Mg3Ti4V2N9 (space group I41/a) was studied in DFT-r2SCAN, where its largest local moment equals 1.29 μB, its saturation magnetic polarisation Js equals 0.00 T, its Fermi-level spin polarization magnitude equals 0.0 % and its energy of the lowest non-ferromagnetic order relative to the ferromagnetic state equals -93 meV per magnetic atom.
CeZrAs4 (space group Pmc2_1, No. 26) was studied in DFT-r2SCAN, where its density equals 6.98 g/cm3, its E_hull (compound itself excluded from the hull) equals 58 meV per atom, its E_coh per atom equals 4.53 eV/atom and its electronic density of states at the Fermi level N(EF) equals 0.23 per eV per atom.
Within DFT-r2SCAN, ZrTa2ReOs2 (space group Pmma, No. 51) is found to have a calculated VBM–CBM gap of 0.00 eV.
Within DFT-PBE, EuRe2Ru2B4 (space group P-4, No. 81) is found to have a bulk modulus B0 of 229 GPa.
V4C2N (space group P2/c) was studied in DFT-r2SCAN, where its V/N equals 9.9 Å3/atom.
Within PBEsol, harmonic, Si (space group P2/m, No. 10) is found to have a minimum PBEsol ω_opt at Γ (< 0 if imaginary) of 118 1/cm, a GGA-PBEsol frequency of the top Gamma-point phonon excluding the LO shift of 515 1/cm, a minimum phonon wavenumber over wave vectors that double the unit cell (DFT-PBEsol, negative when imaginary) of 48 1/cm, a PBEsol frequency of the most unstable phonon mode (negative, or 0 if no mode is unstable) of 0 1/cm, a PBEsol highest phonon frequency ω_max of 535 1/cm and a mean vibrational frequency calculated with the PBEsol functional of 317 1/cm. When Si (Fd-3m) is measured, the highest zone-centre phonon is 520 cm⁻¹ (Raman scattering).
Within DFT-HSE06, Ba3Ho2O6 (space group Cmcm, No. 63) (remark: 4f moments left out) is found to have a net spin moment of 0.00 μB per atom.
LaZnGe (space group P6_3/mmc, No. 194) was studied in DFT-PBE, where its ΔEf equals -0.70 eV/atom.
Zr2CS (space group R3m, No. 160) was studied in DFT-r2SCAN, where its bulk modulus B0 equals 173 GPa. In the lab, Zr2CS (P63/mmc) shows a bulk modulus of 186 GPa (powder, 295 K, synchrotron XRD in a diamond anvil cell to 46 GPa).
Within r2SCAN+U, Ba2CoNbO6 (space group I4/mmm) is found to have a density of 6.51 g/cm3.
V4AlGeC2 (space group P-6m2) was studied in DFT-r2SCAN, where its net spin moment equals 0.00 μB per atom.
Within r2SCANh, Li4MgWO6 (space group C2, No. 5) is found to have a calculated minimum direct energy gap of 4.79 eV, a calculated Eg (with SOC) of 4.65 eV, a density of 5.14 g/cm3 and an E_hull (compound itself excluded from the hull) of 10 meV per atom.